Relaxed structures from a DFT study of interstitial Ni in AlN (P63mc)

They can include metastable forms and reference structures, such as a clean host or a free molecule. Learned potentials proposed many of the starting structures, and made any amorphous part.

A periodic cell (Al32N32Ni, charge +4), relaxed in DD-RSH-CAM with forces of up to 0.15 eV/Å left:
65
Lattice="7.7677 2.6908 -4.9791 -1.5535 8.0724 -4.9791 7.7677 2.6908 4.9791" pbc="T T T"
N 7.769 9.873 -8.062
N 4.626 9.897 -8.038
Al 6.169 9.011 -7.473
Al 3.141 8.947 -7.409
N 4.672 6.282 -5.589
N 7.794 6.261 -5.616
N 6.215 8.954 -5.589
N 9.327 8.964 -5.567
N 3.131 8.953 -5.528
N 10.868 11.661 -5.513
Al 4.704 4.515 -5.015
Al 3.128 7.156 -4.958
Al 6.201 7.181 -4.98
Al 7.761 9.809 -5.016
Al 4.686 9.854 -4.958
Al 10.86 9.865 -4.954
Al 12.419 12.567 -4.954
Al 7.682 4.478 -4.894
Al 9.284 7.249 -4.894
N 4.786 4.551 -3.119
N 3.114 7.161 -3.061
N 6.238 7.16 -3.086
N 12.422 7.168 -3.083
N 7.77 9.721 -3.12
N 4.675 9.864 -3.061
N 10.829 9.878 -3.059
N 13.856 9.937 -3.139
N 1.55 4.413 -3.015
N 7.803 4.477 -3.039
N 10.895 4.471 -3.005
N 9.344 7.145 -3.039
Al 3.294 3.737 -2.669
Al 6.257 3.591 -2.457
Al 9.333 3.577 -2.453
Al 1.568 6.289 -2.465
Al 4.688 6.313 -2.493
Al 7.771 6.274 -2.459
Al 10.888 6.271 -2.453
Al 3.138 8.949 -2.461
Al 6.196 8.925 -2.493
Al 9.338 8.927 -2.458
Al 12.368 8.985 -2.494
Ni 1.545 2.693 -1.697
N 1.575 0.982 -0.636
N 3.042 3.524 -0.636
N 6.228 3.586 -0.553
N 4.631 6.27 -0.599
N 13.987 6.273 -0.587
N 6.204 8.996 -0.599
N 9.328 8.955 -0.555
N 9.321 3.568 -0.523
N 7.751 6.286 -0.548
N 10.89 6.285 -0.523
Al 10.868 4.486 -0.094
Al 4.73 4.519 0.011
Al 7.775 4.499 -0.005
Al 6.172 7.197 -0.042
Al 9.31 7.159 -0.004
Al 7.771 9.783 0.012
Al 3.206 1.735 0.121
N 7.826 4.521 1.965
N 10.824 4.511 2.02
Al 9.284 3.348 2.308
Al 7.552 6.402 2.374
Al 6.21 3.566 2.515
